Calculated properties

* Ti₃S₄ (P6₃/m, #176): GGA-PBEsol total magnetic moment per atom 0.00 μB/atom
* Cs₂AgNiO₄ (Amm2, #38), temperature: 300: Boltzmann equation in the hybrid HSE06 (remark: without scattering by spins) κ_l,avg (HSE06, T = 300 K) 2.8 W m-1 K-1, lowest principal lattice thermal conductivity (LTC) at 300 K from an HSE06 phonon BTE calculation 0.63 W m-1 K-1, highest-to-lowest directional ratio of lattice thermal conductivity κ_l at 300 K obtained by solving the BTE with HSE06 10.91
* Ca₆Sn₂NCl (Fm3̄m, #225), (1 1 1) surface plane: r²SCAN (remark: may be polar) surface energy γ 0.69 J m-2
* LaMnGeO5 (Pbam): r2SCAN+U total magnetic moment per atom 0.00 μB/atom
* NaBiInF₆ (F4̄3m, #216): G₀W₀@r2SCAN G0W0 band narrowing at the Fermi level (r2SCAN starting point) -8 %, width of the occupied bands in r²SCAN-based single-shot GW 0.67 eV, quasiparticle renormalization factor Z at E_F from G₀W₀ on top of r²SCAN 0.57
* Cs₂TlCuSnTe₄ (P2₁2₁2₁, #19), temperature: 300: Boltzmann equation in r2SCAN average phonon linewidth-to-frequency ratio at 300 K from the Boltzmann transport equation with r2SCAN 9.78 %
* Sr₂ZrTi(BO₃)₄ (R3̄, #148): a fit to the RPA's screening (on r2SCAN's bands) screening parameter μ 1.40 Å⁻¹
* Ba₃Sr₂Co₂N₄ (P2₁/c, #14): r²SCAN total magnetic moment per atom 0.36 μB/atom
* Si₂S (P6₃/mmc, #194): r2SCAN+D4 mass density 2.24 g/cm³, energy relative to the most stable decomposition products 420 meV atom⁻¹, D(E_F) 0.08 per eV per atom
* CaC2 (Cmcm): r²SCAN mean atomic volume 12.8 Å^3/atom [lab value: CaC2 (P-1): volume 16.32 Å³/atom (diffraction)]
* chalcopyrite ZnSiP₂: r²SCAN ΔE_f -0.40 eV atom⁻¹ [lab value: formation enthalpy -123.9 kJ/mol]
* AuAlSnTe₄ (C2, #5): HSE06+D3 mean atomic volume 30.6 Å^3/atom
* Ba₂Ge (Pnma, #62), (0 0 1) surface plane: r²SCAN ionization potential 1.99 eV
* Ba₂Sr₃P₃H (C2/m, #12), (0 0 1) surface plane: r²SCAN surface energy γ 0.57 J m-2
* BaCd2Zn2Se4S (P-4m2): r2SCAN+rVV10 bulk modulus B_0 58 GPa
* InAlO₃ (P6₃/mmc, #194): r2SCAN+rVV10 mean linear thermal expansion coefficient at 300 K within the full quasi-harmonic approximation (r2SCAN) 5.1 10⁻⁶/K, percentage of the positive CTE contribution offset by negative-Grüneisen modes at 300 K (r2SCAN+vdW) 3 %, relaxation strength for thermoelastic damping at 300 K in r²SCAN with van der Waals corrections 5.15 parts per thousand
* RaPtBi (P6̄m2, #187): r2SCAN+rVV10 mass density 10.75 g/cm³, energy relative to the most stable decomposition products -3 meV atom⁻¹, cohesive energy (E_coh) 4.22 eV atom⁻¹, D(E_F) 0.78 per eV per atom
* CuCo3O6 (C2/m): r²SCAN largest atom-resolved magnetic moment 0.54 μ_B, volume magnetization μ_0M 0.23 T, unsigned degree of spin polarisation at E_F 100 %, min(E_non-FM) − E_FM 10 meV per magnetic atom
* SrNb₃O₈ (Amm2, #38): r²SCAN width of the transparency window above the lowest plasmon 1.78 eV, energy width of the hyperbolic regime 0.70 eV, chroma √(a*² + b*²) 16, CIE 1976 lightness (L*) 31, red–green coordinate a* 1, b* component in CIE L*a*b* color space -16
* CrRu3B8 (Pmm2): GGA-PBEsol shear modulus G 208 GPa, elastic modulus (E) 508 GPa
* La₃BiThO₄Te (P4mm, #99), temperature: 300: r²SCAN largest principal value of the r2SCAN BTE lattice thermal conductivity tensor at 300 K 7.48 W m-1 K-1, r2SCAN-BTE orientationally averaged lattice thermal conductivity at 300 K in the isotopically pure limit 5.84 W m-1 K-1, four-phonon (4ph) share of scattering among the phonons responsible for heat transport at 300 K from the Peierls–Boltzmann equation in r2SCAN 9.0 %, phonon mean-free-path at a normalised accumulated thermal conductivity of 0.5 at 300 K (Peierls–Boltzmann equation, r²SCAN) 25.0 nm, lattice thermal conductivity κ_a at 300 K from r2SCAN BTE calculations 7.48 W m-1 K-1, κ_lat,b (300 K, BTE, r2SCAN) 7.48 W m-1 K-1
* ordered Ga₀.₅Al₀.₅F₃ (C2/m, #12): r²SCAN mass density 3.41 g/cm³, energy relative to the most stable decomposition products 14 meV atom⁻¹, cohesive energy (E_coh) 4.84 eV atom⁻¹
* HgCdAs₂P₂ (P4₁, #76), temperature: 300: r²SCAN lattice thermal conductivity κ_L in the c direction at 300 K from the phonon BTE with the r2SCAN functional 1.29 W m-1 K-1
* Ti₃Ru₂RhSiP₂ (Amm2, #38), spin-orbit: if heavy: r2SCAN with the coupling to phonons r2SCAN electronic specific heat coefficient γ, including any spin-orbit correction 20.99 mJ/(mol K²)
* MgGa₂As₂S₄ (R3̄m, #166): r2SCAN+rVV10 mean atomic volume 21.8 Å^3/atom
* CsNb₃O₈ (Cmcm, #63): HSE computed E_gap 4.13 eV
* SiC₃ (F4̄3m, #216): r²SCAN ΔE_f 0.94 eV atom⁻¹
* HgNbO₂ (P6̄m2, #187): r²SCAN bulk modulus B_0 92 GPa
* Al₃AsS₃ (Cm, #8), (0 1 0) surface plane: r²SCAN surface energy γ 0.60 J m-2
* TmY₇Ac₈O₂₄ (P1, #1): HSE (remark: 4f levels left out) computed electronic band gap E_g with SOC included 5.18 eV
* Be₅H₂Se₄ (I4̄, #82), temperature: 300, grain: 20: Boltzmann equation in the hybrid HSE06 average κ_L at 300 K (HSE06, BTE) 30.18 W m-1 K-1, lowest principal lattice thermal conductivity (LTC) at 300 K from an HSE06 phonon BTE calculation 29.80 W m-1 K-1, highest-to-lowest directional ratio of lattice thermal conductivity κ_l at 300 K obtained by solving the BTE with HSE06 1.02, average phonon broadening relative to mode frequency at 300 K from the BTE with the HSE06 hybrid functional 0.45 %, relative weight of the Wigner coherence term in κ_lat at 300 K (BTE with the HSE06 hybrid functional) 0.25 %, average lattice thermal conductivity at 300 K for a grain size of 20 nm (HSE06) 4.3 W m-1 K-1
* Zn₃Al (R3̄m, #166): r²SCAN mean atomic volume 14.8 Å^3/atom